Calculated properties

antifluorite Na$_2$S (Fm-3m, No. 225)
functional: rVV10
elastic modulus C$_{33}$: 55.9 GPa
elastic modulus C$_{44}$: 18.1 GPa
elastic modulus C$_{66}$: 18.1 GPa
experiment: C44 = 21.3 GPa (antifluorite)

akimotoite (MgSiO$_3$) (R-3, No. 148)
functional: rev-vdW-DF2
ΔE$_f$: -2.88 eV atom⁻¹
experiment: formation enthalpy = -1490 kJ/mol (ilmenite, 298 K)

Li (Im-3m)
functional: RPBE
bulk elastic modulus: 13 GPa
experiment: bulk modulus = 11.8 GPa (bcc)

columbite NiNb$_2$O$_6$
functional: RPBE
ΔE$_f$: -2.07 eV atom⁻¹

Cr2AlC MAX phase (P63/mmc)
functional: rev-vdW-DF2
remark: in its own antiferromagnetic order
net spin moment: 0.00 μB/atom

montebrasite (LiAl(PO$_4$)(OH))
functional: RPBE
a-axis lattice constant: 5.142 Å
unit cell dimension b: 5.310 Å
c: 7.218 Å
lattice angle α: 106.65 °
β angle: 109.11 °
unit cell angle ∠(a, b): 97.94 °
experiment: a = 5.18, b = 7.15, c = 5.04 Å (triclinic montebrasite, structure determination from earlier work, on the paper's own axes)

YB$_6$ (Pm-3m, No. 221)
functional: r²SCAN
elastic modulus C$_{33}$: 480 GPa
elastic modulus C$_{44}$: 37.2 GPa
elastic modulus C$_{66}$: 37.2 GPa

C15 ZrCo$_2$, structure relaxed at the r²SCAN level
functional: RPA
remark: from hcp Zr and ferromagnetic hcp Co
ΔE$_f$: -0.21 eV atom⁻¹
experiment: formation enthalpy = -107 kJ/mol (298 K, direct synthesis calorimetry)

orthorhombic GeS2 (Fdd2)
functional: PBE0
remark: it relaxed far from the starting structure
ΔE$_f$: -0.40 eV atom⁻¹
experiment: GeS2 (P21/c): formation enthalpy = -125 kJ/mol (at 298 K, by fluorine bomb calorimetry)

C (Fd-3m)
functional: r2SCAN, Reuss's bound at 300 K
bulk elastic modulus: 436 GPa
experiment: bulk modulus = 443 GPa (diamond)

rhombohedral CrBr$_3$
functional: PBE+U
remark: without LO-TO splitting
highest-frequency Γ mode without LO–TO splitting: 290 cm-1
experiment: highest zone-centre phonon = 278 cm⁻¹ (rhombohedral BiI3 type, single crystal, Raman spectroscopy)

pyrite-type PtSb$_2$
functional: optB86b-vdW
atomic volume: 23.1 Å3/atom
experiment: volume = 22.28 Å³/atom (diffraction)

hexagonal close-packed Os
functional: OFR2
shear modulus of a randomly oriented polycrystal: 275 GPa
isotropic modulus of elasticity E: 682 GPa
Poisson coefficient ν in the isotropic approximation: 0.237
elastic modulus C$_{11}$: 784 GPa
elastic modulus C$_{12}$: 244 GPa
elastic modulus C$_{13}$: 241 GPa
experiment: shear modulus = 275.2 GPa (single crystal, Hill average of measured single-crystal constants), Young's modulus = 620 GPa (hexagonal, 298 K), Poisson's ratio = 0.25 (hcp, 298 K, annealed), C11 = 749.5 GPa (single crystal, 300 K), C12 = 229.9 GPa (single crystal, 300 K), C13 = 217.8 GPa (single crystal, 300 K)

CsErZnTe$_3$ (Cmcm, No. 63), using the r2SCAN-rVV10 relaxed structure
functional: HSE
remark: 4f levels left out
theoretical smallest direct gap: 2.10 eV
experiment: band gap = 2.12 eV (orthorhombic, approximate)

GaCl$_3$ (C2/m, No. 12)
functional: GGA-PBE
theoretical bandgap energy: 4.19 eV

TaV$_2$ Laves phase (Fd-3m, No. 227)
functional: BLYP
shear modulus of a randomly oriented polycrystal: 26.6 GPa
isotropic modulus of elasticity E: 76.2 GPa
Poisson coefficient ν in the isotropic approximation: 0.431
elastic modulus C$_{11}$: 226 GPa
elastic modulus C$_{12}$: 162 GPa
elastic modulus C$_{13}$: 162 GPa
experiment: shear modulus = 47.8 GPa (10 K, resonant ultrasound spectroscopy), Poisson's ratio = 0.375 (300 K, resonant ultrasound spectroscopy); TaV2 (alloy, Im-3m): Young's modulus = 143.8 GPa (295 K, resonant ultrasound spectroscopy)